First-principles data

At the DFT-PBEsol level, Si2COS in Cc (-2.4% strain along [010], no Poisson relaxation) shows a hole mass (harmonic mean over directions) of 1.276 m_e, an energy relative to the unstrained cell of 2.643 meV/atom and a uniaxial stress, positive in tension of -2.090 GPa.
According to r2SCAN+rVV10, LaBi2Pb in P4/mmm has a density of states within about 0.2 eV of the Fermi level of 0.601 states/eV per atom and a mean Fermi velocity of 6.615 10⁵ m/s.
According to DFT-PBEsol, Y2BiO2 in I4/mmm ((001) plane strained biaxially by +0.75%) has a lowest optical phonon at the zone centre (negative if imaginary) of 60.07 cm⁻¹.
At the DFT-PBE level, MgGeO2 in P3m1 shows a formation energy of -1.7 eV per atom.
At the PBE+D4 level, Al2AsSb in P3m1 shows a transverse speed of sound in a polycrystal of 2.898 km/s and an elastic Debye temperature of 324.2 K.
According to DFT-PBE, K2NiF4-type Sr2MoO4 (external pressure of 4 GPa) has a density of states within about 0.2 eV of the Fermi level of 0.361 states/eV per atom.
According to DFT-PBE, C54 TiSi2 in Fddd (+2.4% biaxial strain in the (001) plane) has a density of states within about 0.2 eV of the Fermi level of 0.366 states/eV per atom, an energy relative to the unstrained cell of 15.30 meV/atom and a mean in-plane stress, positive in tension of 6.758 GPa.
According to DFT-HSE06, rock-salt lead telluride has a calculated smallest direct gap of 1.183 eV. In experiments on it, the smallest direct gap is 0.32 eV (rocksalt, 300 K, direct).
According to optB86b-vdW, FeNbS2Se2 in P-6m2 has a formation energy of -0.8 eV per atom.
At the DFT (LDA) level, TlCd in P4/mmm shows a density of states within about 0.4 eV of the Fermi level of 0.393 states/eV per atom, a Drude plasma energy (mean over directions) of 9.771 eV, a Drude plasma energy (in the basal plane) of 9.777 eV, a Drude plasma energy (along c) of 9.760 eV, a resistivity times mean free path, ρλ (mean over directions) of 7.482 10⁻¹⁶ Ω m² and a resistivity times mean free path, ρλ (in the basal plane) of 7.473 10⁻¹⁶ Ω m².
At the DFT-r2SCAN level, CaMg2Bi2 in P-3m1 shows a calculated smallest direct gap of 1.135 eV.
At the PET-MAD-S 1.6 (machine-learned potential) level, TiMoSi2 in Pmc21 ((100) plane strained biaxially by +1.5%) shows a volume of 14 Å³ per atom.
At the DFT-HSE06 level, Sc3C2Cl in P-3m1 shows a calculated band gap of 1.3 eV.
At the SevenNet-l3i5 (machine-learned potential) level, ScInGa2Se6 in P-3m1 shows a volume of 26 Å³ per atom.
At the r2SCAN+D4 level, Bi5Sb3 in R3m shows a bulk modulus of 35 GPa.
At the DFT-PBEsol level, PtS in P42/mmc (+1.8% shear strain between [110] and [001]) shows an energy relative to the unstrained cell of 0.524 meV/atom and a shear stress of 0.510 GPa.
According to PET-OMat-S (machine-learned potential), CsBaI3 in Pm-3m has a longitudinal speed of sound in a polycrystal of 2.118 km/s, a transverse speed of sound in a polycrystal of 1.005 km/s and an elastic Debye temperature of 84.79 K.
According to vdW-DF-cx, a two-dimensional (2D) nanosheet of VMoSe4 has a magnetic moment of 0.1 μB per atom.
At the DFT-PBEsol level, Au2In in P63/mmc (on the lattice of Cu2In) shows a density of states within about 0.2 eV of the Fermi level of 0.154 states/eV per atom.
At the DFT-PBEsol level, Ti2CO2 in I-4m2 (+3% strain along [100], no Poisson relaxation) shows a mean distance to the nearest neighbour of 1.881 Å, a shortest distance from C to its first shell of neighbours of 2.038 Å and a longest distance from C to its first shell of neighbours of 2.047 Å.
According to DFT-PBE, SnPtS4 in P3m1 (remark: doubtful: the k-points may have missed a band edge, or a crossing of bands) has a calculated smallest direct gap of 1.462 eV.
At the DFT-PBE level, HfGeSiN4 in Pm shows a volume of 13 Å³ per atom.
At the DFT-r2SCAN level, CaTa2V2O11 in R-3m shows a largest spin moment on one atom of 0.000 μB.
According to SCAN, PbSrHfSnO6 in Pmmm (external pressure of 9 GPa) (remark: doubtful) has a hole mass (harmonic mean over directions) of 0.604 m_e.
According to PBE+D3, wurtzite aluminum phosphide (external pressure of 0.5 GPa) has a static dielectric constant of 10. Measurements on AlP (F-43m) at ambient pressure find a static permittivity of 9.8 (300 K).
According to DFT-PBE, InGaO3 in R-3 ((0001) plane strained biaxially by -1.2%) has a calculated band gap of 1.8 eV. In experiments on unstrained InGaO3 (β-Ga2O3 type, C2/m), the band gap is 3.3 eV (approximate).
According to PET-OMAD-S (machine-learned potential), Ba2LaCu3O7 in Pmmm has a volume of 14 Å³ per atom.
At the DFT-PBE level, Mg5Hg3S4Se4 in R3m (at the lattice parameters of Cd5Hg3S4Se4) shows a mean distance to the nearest neighbour of 2.611 Å and a mean distance from the Mg site to its 4 nearest neighbours of 2.612 Å.
At the MACE-MPA-0 (machine-learned potential) level, rock-salt scandium monosulfide in Fm-3m ((001) plane strained biaxially by +2%) shows a volume of 18 Å³ per atom. In the lab, unstrained ScS (Fm-3m) shows a volume of 17.23 Å³/atom (diffraction).
At the MACE-MPA-0 (machine-learned potential) level, diniobium carbide in Pbcn shows a formation energy of -0.5 eV per atom. Measurements on Nb2C (Mo2C type, hexagonal, P63/mmc) find a formation enthalpy of -190 kJ/mol, or -0.6564 eV/atom (298 K).
According to DFT-PBEsol, Ta2NbN3 in P-6 has a volume of 11 Å³ per atom.
According to SevenNet-0 (machine-learned potential), HfNbN2 in P-6m2 has an elastic constant C44 of 117.1 GPa, a Poisson's ratio (Hill average) of 0.352, a longitudinal speed of sound in a polycrystal of 6.162 km/s, a transverse speed of sound in a polycrystal of 2.944 km/s and an elastic Debye temperature of 439.8 K.